Within r²SCAN, of the electrons alone, at long wavelengths, Zn2(NH2)F3 (C2) is found to have an optical anisotropy Δn of 0.061 and a n of 1.642.
Within r²SCAN+rVV10, ThGe3 (Cmcm) is found to have an enthalpy of formation of -0.47 eV per atom.
Sr2ScIn3O8 (Pmn21) was studied in an optimally tuned hybrid with spin-orbit coupling, where its theoretical band gap E_g equals 4.65 eV.
Within r²SCAN, CaZnAsH (P3m1) is found to have a theoretical band gap E_g of 1.53 eV.
orthorhombic germanium monosulfide was studied in r²SCAN+rVV10, where its frequency of the lowest Γ-point optical mode equals 44 cm⁻¹ and its frequency of the highest phonon mode equals 338 cm⁻¹.
LaOBr (P4/nmm) was studied in r²SCAN+rVV10, where its theoretical band gap E_g equals 4.18 eV. Experiment gives it a band gap of 5.35 eV (powder, diffuse reflectance).
ZrNb2Os (P42/mmc) (wavelength: 633, thickness: 10) was studied in r²SCAN, where its minimum plasma energy over polarizations equals 4.28 eV, its reflectivity R(λ = 633 nm) equals 62 %, its plasmonic quality factor −ε_1/ε_2 at 633 nm equals 0.01, its L* equals 84, its a* value equals -2 and its CIE 1976 colour parameter b* equals 1.
Within r²SCAN, potassium zirconate (K2ZrO3) (Cmcm) is found to have a m_e* of 0.54 m_0.
Within r²SCAN+rVV10, Li5Al6H4 (R-3m) is found to have a density of 1.88 g cm⁻³, a ΔE vs. competing phases of 34 meV per atom and a N(E_F) of 0.15 per eV per atom.
Within HSE06+D3, AgHg2Te2I (Imm2) is found to have a net magnetization of 0.00 Bohr magnetons per atom.
L12 HfPt3 (Pm-3m) was studied in phonons alone in r²SCAN, at 300 K, where its electronic mean free path ℓ at T = 300 K calculated with r²SCAN equals 119.4 nm.
Cr2Se2ICl (Pmm2) was studied in r²SCAN+rVV10, where its density equals 4.83 g cm⁻³, its ΔE vs. competing phases equals 23 meV per atom and its energy of cohesion equals 3.55 eV per atom.
Within r²SCAN, MoP3 (Pnma) is found to have an rms electron velocity at the Fermi level of 3.37 10⁵ m/s.
ZrAuTl (F-43m) was studied in HSE06, where its theoretical band gap E_g equals 0.53 eV.
Within r²SCAN, LiRh2Sb (F-43m) is found to have a net magnetization of 0.00 Bohr magnetons per atom.
MgZrBr4Cl2 (C2) was studied in G0W0@r²SCAN, where its one-shot GW gap E_g to which the spectrum is adjusted equals 5.06 eV and its theoretical E_g (G0W0) equals 5.06 eV.
Sn2BrCl3 (P21/m) was studied in r²SCAN+rVV10, where its net magnetization equals 0.00 Bohr magnetons per atom.
Within PBEsol, harmonic, LiCoNbSe4 (R3m) is found to have a minimum PBEsol ω_opt at Γ (< 0 if imaginary) of 35 cm⁻¹, a PBEsol maximum zone-center phonon frequency without the nonanalytic term of 309 cm⁻¹, a min ω_ph(q) over cell-doubling q (PBEsol, < 0 if imaginary) of 15 cm⁻¹, a PBEsol frequency of the most unstable phonon mode (negative, or 0 if no mode is unstable) of 0 cm⁻¹, a maximum phonon frequency (PBEsol) of 311 cm⁻¹ and a ⟨ω_ph⟩ from PBEsol of 185 cm⁻¹.
L21 MgNi2Sb was studied in r²SCAN, where its ρ_ph(300 K) along the best-conducting direction (r2SCAN) equals 19.53 μΩ-cm.
Within r²SCAN+rVV10, averaged at 300 K, K3Sn2GeSb3 (P3m1) is found to have an average hole effective mass of 0.36 m_0.
PaPtIn (F-43m) was studied in HSE06, where its theoretical band gap E_g equals 0.59 eV.
ScAlCO (P3m1) was studied in r²SCAN, where its cell volume per atom equals 11.6 Å³ per atom. In experiments on ScAlCO (R-3m), the volume is 11.55 Å³/atom (293 K, diffraction).
Within r²SCAN, BaMg3In2 (P6/mmm) is found to have a cell volume per atom of 28.7 Å³ per atom.
Ba2AcAu3Si3 (P-6m2) was studied in r²SCAN+rVV10, from the Fermi surface, where its average unscreened plasma frequency equals 3.88 eV.
SrCu2 (I41/amd) was studied in r²SCAN, where its density equals 5.40 g cm⁻³, its ΔE vs. competing phases equals 36 meV per atom, its energy of cohesion equals 3.23 eV per atom and its N(E_F) equals 0.41 per eV per atom.
Within rev-vdW-DF2, rucklidgeite (PbBi2Te4) is found to have an enthalpy of formation of -0.28 eV per atom. When it is measured, the formation enthalpy is -168.5 kJ/mol (298 K).
Pb2(CO3)F2 (Cm) (wavelength: 1064) was studied in crystal optics for second-harmonic generation (r²SCAN+rVV10's bands, shifted to HSE06's gap), where its walk-off angle ρ for the best phase-matched direction at 1064 nm equals 2.3 degrees, its birefringence Δn at 1064 nm equals 0.116 and its shortest wavelength generated by phase-matched frequency doubling equals 287 nm.
Within r²SCAN, Re2AlSi (P4mm) is found to have a cell volume per atom of 13.7 Å³ per atom.
Within anisotropic Eliashberg theory in PBEsol, Hf3Nb4Ag (P4/mmm) is found to have a superconducting transition temperature from anisotropic Eliashberg theory of 7.0 K.
Within r²SCAN, Ta2CN (P63/mmc) is found to have a density of 14.51 g cm⁻³, a ΔE vs. competing phases of 116 meV per atom, an energy of cohesion of 7.99 eV per atom and a N(E_F) of 0.25 per eV per atom.
Within r²SCAN, Li2PbGeS4 (I-42m) is found to have an enthalpy of formation of -0.95 eV per atom.
Within r²SCAN+D4, H4BIO4 (P21) is found to have a net magnetization of 0.00 Bohr magnetons per atom.